DFT results

MS2 run on columbite-type nickel(II) niobate finished: spin contribution to the Ni magnetic moment = 1.62 Bohr magnetons
r²SCAN+D4 run on monoclinic TaNi3 finished: spin contribution to the Ni magnetic moment = 0.00 Bohr magnetons
PBE0 run on L21 Ni2HfAl finished: spin contribution to the Ni magnetic moment = 0.00 Bohr magnetons
vdW-DF2 run on nickel(II) carbonate (R-3c) finished: spin contribution to the Ni magnetic moment = 1.57 Bohr magnetons; vs experiment: ordered moment = 1.9 μB (for Ni, at 4.5 K, by neutron diffraction, on a powder)
rVV10 run on La-4310 (Cmce) finished: spin contribution to the Ni magnetic moment = 0.72 Bohr magnetons
r²SCAN with its own U and V run on NiTa2O6 (P42/mnm), on the r2SCAN+U structure finished: spin contribution to the Ni magnetic moment = 1.77 Bohr magnetons; vs experiment: ordered moment = 1.6 μB (for Ni, 1.5 K, neutron powder diffraction)
r²SCANh run on BaNiF4 (Cmc21) finished: spin contribution to the Ni magnetic moment = 1.72 Bohr magnetons; vs experiment: ordered moment = 1.96 μB (orthorhombic, for Ni, 4.2 K)
r²SCAN0 run on Ba3NiSb2O9 (P63mc) finished: spin contribution to the Ni magnetic moment = 1.74 Bohr magnetons
PBE run on PrNi5 (P6/mmm) (remark: 4f moments left out) finished: spin contribution to the Ni magnetic moment = 0.38 Bohr magnetons
r²SCAN+rVV10 run on γ-nickel(II) orthosilicate finished: spin contribution to the Ni magnetic moment = 1.65 Bohr magnetons; vs experiment: Ni2SiO4 (Pnma): ordered moment = 2.03 μB (for Ni, 2 K, neutron powder diffraction)
PBEsol run on Heusler Ni2MnIn finished: spin contribution to the Ni magnetic moment = 0.35 Bohr magnetons, spin contribution to the Mn magnetic moment = 3.41 Bohr magnetons; vs experiment: ordered moment = 0.34 μB (for Ni, 15 K, XMCD), ordered moment = 3.7 μB (for Mn, 15 K, XMCD)
LDA run on dwornikite (NiSO4·H2O) finished: spin contribution to the Ni magnetic moment = 1.52 Bohr magnetons
PBE+D3 run on spinel nickel(II) chromite (Fd-3m) (remark: D3 may have made this false) finished: spin contribution to the Ni magnetic moment = 1.29 Bohr magnetons, spin contribution to the Cr magnetic moment = 2.25 Bohr magnetons; vs experiment: NiCr2O4 (Fddd): ordered moment = 1.83 μB (for Ni, 2 K, neutron powder diffraction), ordered moment = 1.49 μB (for Cr, 2 K, neutron powder diffraction)